Calculated properties

DFT-r2SCAN predicts that CoNi$_{4}$Zn$_{2}$Si$_{8}$ (C2/m, No. 12) (no spin) has an atomic volume of 13.1 Å³ per atom.

DFT-r2SCAN predicts that CsNaSnF$_{6}$ (Pbcn, No. 60) has an atomic volume of 17.2 Å³ per atom. Experimentally, CsNaSnF6 (Pbcn) has a volume of 17.40 Å³/atom (diffraction).

DFT-HSE06 gives Mg$_{3}$Ga$_{3}$N$_{5}$ (P2/m, No. 10) an atomic volume of 11.8 Å³ per atom.

r2SCANh predicts that cadmium diphosphide (CdP$_{2}$) (I4$_{1}$22, No. 98) has an atomic volume of 22.3 Å³ per atom. Experimentally, CdP2 (Pna21) has a volume of 23.07 Å³/atom (diffraction).

DFT (LDA) gives SrCuGa$_{3}$ (I4mm, No. 107) an atomic volume of 18.4 Å³ per atom.

r2SCAN+U predicts that lutetium titanate (Lu$_{2}$Ti$_{2}$O$_{7}$) (P2$_{1}$, No. 4) has an atomic volume of 11.3 Å³ per atom.

r2SCAN+rVV10 predicts that antimony phosphate (SbPO$_{4}$) (P2$_{1}$/m, No. 11) has an atomic volume of 13.4 Å³ per atom.

r2SCAN+U predicts that nickel stannate (NiSnO$_{3}$) (R$\bar{3}$, No. 148) has an atomic volume of 11.2 Å³ per atom.

DFT-r2SCAN gives β-strontium disilicide an atomic volume of 22.8 Å³ per atom. Measurements on SrSi2 (I41/amd) find a volume of 22.63 Å³/atom (diffraction).

r2SCAN+rVV10 predicts that LiY$_{3}$MgAs$_{4}$ (P2/m, No. 10) has an atomic volume of 22.7 Å³ per atom.

DFT-r2SCAN predicts that ordered Mg$_{0.25}$Hg$_{0.75}$As$_{4}$ (P2$_{1}$, No. 4) has an atomic volume of 25.1 Å³ per atom.

DFT-HSE06 predicts that CuBe$_{18}$BSe$_{20}$ (P2, No. 3) has an atomic volume of 17.1 Å³ per atom.

HSE06+D3 gives SnSeS (R3m, No. 160) an atomic volume of 23.6 Å³ per atom.

r2SCAN+U gives SrCu$_{10}$O$_{6}$ (Aea2, No. 41) an atomic volume of 14.1 Å³ per atom.

r2SCAN+rVV10 predicts that MoNOF$_{7}$ (P$\bar{1}$, No. 2) has an atomic volume of 12.5 Å³ per atom.

HSE06+D3 gives AsTeBr (R3m, No. 160) an atomic volume of 27.3 Å³ per atom.